Calculated properties

Task: estimate the PBEsol result for scheelite HfGeO4 (+2.4% biaxial (001) strain at constant perpendicular cell length).
Answer: static relative permittivity 19

Q: What does PBEsol+SOC give for RbVN2 (rubidium vanadium nitride) in Fd-3m?
A: The V/N is 17 A^3/atom.

Task: estimate the DD-RSH-CAM result for Ga2AlP2Sb in Imm2.
Answer: calculated energy gap 1.4 eV

Q: What does GW (G₀W₀@r2SCAN) give for Ag3PS4 in Pmn21 (+1% biaxial strain in the (100) plane, other dimensions held)?
A: The calculated energy gap is 2.1 eV.
As measured, unstrained Ag3PS4 (Pmn21) has an optical gap of 2.43 eV (at room temperature, by diffuse reflectance).

Task: estimate the r²SCAN result for SrCd2InSn in Fmm2.
Answer: average DOS within approximately ±0.4 eV of the Fermi level 0.229 states/eV per atom and Γ-point frequency of the computational cell's topmost phonon branch 181.3 cm-1

Q: What does HSE06 give for Mg4TaNbN6 (magnesium tantalum niobium nitride) in C2?
A: The crystal density is 5.163 g/cm^3, the avg. NN distance rNN is 2.002 angstrom, the a-axis length is 9.462 angstrom, the unit-cell parameter b is 6.147 angstrom, the c is 5.678 angstrom and the lattice angle β of the conventional cell is 117.6 degrees.

Q: What does PBEsol give for ZrMo2N3 (zirconium molybdenum nitride) in P4/mmm?
A: The calculated energy gap is 0.0 eV.

Task: estimate the r2SCAN+D3(BJ) result for HfZrS4 in P-3m1 (+2.25% biaxial strain in the (0001) plane).
Answer: lattice strain perpendicular to the (0001) planes -1.039 %

Q: What does PBEsol+SOC give for CsNaSn2Sb2 (cesium sodium tin antimonide) in P-3m1?
A: The calculated energy gap is 0.0 eV.

Q: What does PET-OMAD-S (machine-learned potential) give for 4H-Ag ((0001) in-plane biaxial strain of +1%)?
A: The lowest Γ-point phonon frequency excluding acoustic modes (imaginary reported as negative) is 60.10 cm-1.

Task: estimate the HSE06 result for Sr3Si5 in P-62m.
Answer: V/N 25 A^3/atom

Q: What does PET-OMat-S (machine-learned potential) give for La2AsSe in P4/mmm?
A: The incompressibility is 68 GPa.